{"formula": "CdHgZnS3", "sg": "P3m1", "xc": "r²SCAN", "mean atomic volume [Å^3/atom]": 23.6}
{"formula": "rhombohedral Sn3SiGe4", "sg": "R3", "xc": "GGA-PBE", "theoretical bandgap [eV]": 0.00}
{"formula": "trigonal FeAl2F9 (iron aluminum fluoride)", "sg": "P-3m1", "case": "biaxially strained by -2% in the (0001) plane", "xc": "LDA", "largest atomic spin magnetic moment [μB]": 4.310}
{"formula": "monoclinic Lu2V3Cu9P7 (lutetium vanadium copper phosphide)", "sg": "Pm", "xc": "GGA-PBE", "cell parameter a [Å]": 9.486, "lattice parameter b [Å]": 3.671, "c [Å]": 9.491, "β (conventional cell) [degrees]": 120.0}
{"formula": "tetragonal Pt6CuSi (platinum copper silicide)", "sg": "P4/mmm", "case": "1.5 GPa", "xc": "GGA-PBEsol", "mean atomic volume [Å^3/atom]": 14.2}
{"formula": "orthorhombic SnGeSe2", "sg": "Pmc21", "case": "biaxially strained by +1% in the (001) plane", "xc": "LDA", "remark": "doubtful", "electron effective mass [m₀]": 0.29}
{"formula": "monoclinic GeSi2N4", "sg": "Pm", "case": "[001] axis strained by -3%, remaining dimensions unchanged", "xc": "GGA-PBE", "average nearest-neighbour interatomic distance [Å]": 1.746, "minimum first-shell distance around Si [Å]": 1.708, "longest Si bond length in the first coordination shell [Å]": 1.777}
{"formula": "tetragonal LaYCr2O6 (lanthanum yttrium chromium oxide)", "sg": "P4/mmm", "xc": "GGA-PBE", "remark": "not the ground state", "mean atomic volume [Å^3/atom]": 11.5}
{"formula": "tetragonal Hf2SnSiO8", "sg": "I-4m2", "case": "uniaxial strain ε = +1.2% along [110]", "xc": "GGA-PBE", "cell parameter a [Å]": 6.788, "c [Å]": 6.412, "calculated density [g/cm3]": 7.103, "average nearest-neighbour interatomic distance [Å]": 1.855, "minimum first-shell distance around Si [Å]": 1.659, "longest Si bond length in the first coordination shell [Å]": 1.659}
{"formula": "tetragonal Sc3AlN4 (scandium aluminum nitride)", "sg": "P4/mmm", "xc": "SevenNet-0 (machine-learned potential)", "mean atomic volume [Å^3/atom]": 10.8}
{"formula": "hexagonal CuCoS2 (copper cobalt sulfide)", "sg": "P-6m2", "xc": "SevenNet-0 (machine-learned potential)", "remark": "doubtful: it includes the strain energy of another functional's geometry", "formation energy per atom [eV atom⁻¹]": -0.09}
{"formula": "monoclinic InGaTe3 (indium gallium telluride)", "sg": "C2/m", "xc": "r²SCAN", "mean atomic volume [Å^3/atom]": 31.9}
{"formula": "monoclinic VW3Ge2Si6", "sg": "Cm", "case": "biaxially strained by +2% in the (100) plane", "xc": "PET-OMat-S (machine-learned potential)", "elastic strain energy [meV per atom]": 13.90, "average in-plane normal stress (+ tensile, − compressive) [GPa]": 7.742}
{"formula": "L12-ordered PtFe3", "xc": "PET-OMat-S (machine-learned potential)", "Voigt–Reuss–Hill shear modulus [GPa]": 38.77, "aggregate Young's modulus Y (VRH) [GPa]": 106.0, "elastic stiffness constant C11 [GPa]": 154.7, "elastic stiffness constant C12 [GPa]": 122.5, "elastic stiffness constant C44 [GPa]": 68.85, "isotropic Poisson ratio (VRH)": 0.367}
{"formula": "cubic Ag-Ni-Al compound AgNi2Al", "sg": "F-43m", "case": "12 GPa", "xc": "GGA-PBE", "mean atomic volume [Å^3/atom]": 12.4}
{"formula": "Rb2NaAgTi2O6", "sg": "C2", "case": "+2.25% shear strain between [001] and [010]", "xc": "r²SCAN", "average nearest-neighbour interatomic distance [Å]": 2.088, "minimum first-shell distance around O [Å]": 1.758, "longest O bond length in the first coordination shell [Å]": 1.998}
{"formula": "rhombohedral Tl3SbS3", "sg": "R3m", "xc": "PET-MAD-S 1.6 (machine-learned potential)", "mean atomic volume [Å^3/atom]": 29.1}
{"formula": "ZrCl4", "sg": "P2/c", "case": "-1.5% uniaxial strain along [010]", "xc": "MACE-MPA-0+D3(BJ) (machine-learned potential)", "mean atomic volume [Å^3/atom]": 28.2, "experimental value": "unstrained ZrCl4 (P2/c): volume = 27.82 Å³/atom (diffraction)"}
{"formula": "Cu6SeS5", "sg": "Cm", "xc": "GGA-PBEsol", "formation energy per atom [eV atom⁻¹]": -0.22}
{"formula": "tetragonal Sn5Cu3O8 (tin copper oxide)", "sg": "P4mm", "case": "biaxially strained by -0.75% in the (001) plane", "xc": "rev-vdW-DF2", "mean atomic volume [Å^3/atom]": 16.4}
{"formula": "tetragonal Co2HfSi2 (cobalt hafnium silicide)", "sg": "I4/mmm", "case": "(001) plane strained biaxially by -4.5%, remaining dimensions unchanged", "xc": "GGA-PBE", "average nearest-neighbour interatomic distance [Å]": 2.305, "minimum first-shell distance around Hf [Å]": 2.768, "longest Hf bond length in the first coordination shell [Å]": 2.998}
{"formula": "B2 CoGa", "sg": "Pm-3m", "xc": "GGA-PBE", "cell parameter a [Å]": 2.882, "calculated density [g/cm3]": 8.929, "average nearest-neighbour interatomic distance [Å]": 2.495, "minimum first-shell distance around Ga [Å]": 2.495, "longest Ga bond length in the first coordination shell [Å]": 2.495, "experimental value": "a = 2.882 Å (CsCl type)"}
{"formula": "HfTi3N4", "sg": "Cmmm", "case": "+3% biaxial strain in the (100) plane", "xc": "GFN1-xTB (tight binding)", "mean atomic volume [Å^3/atom]": 9.7}
{"formula": "ZrSSe", "case": "2D form, +1% in-plane biaxial strain", "xc": "HSE06", "theoretical bandgap [eV]": 1.48}
{"formula": "rhombohedral Sc2CN", "sg": "R-3m", "xc": "PET-OMat-S (machine-learned potential)", "lowest Γ-point phonon frequency excluding acoustic modes (imaginary reported as negative) [cm⁻¹]": 196.6}
{"formula": "Al2PAs", "sg": "Ima2", "xc": "PET-OMAD-S (machine-learned potential)", "K0 [GPa]": 76}
{"formula": "1T-chromium diselenide", "case": "biaxially strained by -1.5% in the (0001) plane", "xc": "rev-vdW-DF2", "out-of-plane strain ε⊥ for the (0001) orientation [%]": 1.650}
{"formula": "WZrS3Se", "sg": "P3m1", "case": "+1.2% biaxial strain in the (0001) plane", "xc": "r2SCAN+D3(BJ)", "cell parameter a [Å]": 3.433, "c [Å]": 12.40, "calculated density [g/cm3]": 5.908, "average nearest-neighbour interatomic distance [Å]": 2.520, "minimum first-shell distance around Se [Å]": 2.570, "longest Se bond length in the first coordination shell [Å]": 2.570}
{"formula": "In3Ga3N4As2", "sg": "P3m1", "xc": "PET-MAD-S 1.6 (machine-learned potential)", "mean atomic volume [Å^3/atom]": 16.9}
{"formula": "monoclinic CoPdTe4 (cobalt palladium telluride)", "sg": "P2/m", "case": "biaxially strained by -2.4% in the (001) plane", "xc": "GGA-PBE", "density of states within about 0.2 eV of the Fermi energy [states/eV per atom]": 0.390}
{"formula": "rock-salt scandium phosphide", "sg": "Fm-3m", "xc": "GGA-PBEsol", "mean atomic volume [Å^3/atom]": 18.1, "experimental value": "volume = 18.74 Å³/atom (diffraction)"}
{"formula": "CdZnTe2", "sg": "R3m", "case": "on the lattice of HgZnTe2", "xc": "RPBE", "theoretical bandgap [eV]": 0.75}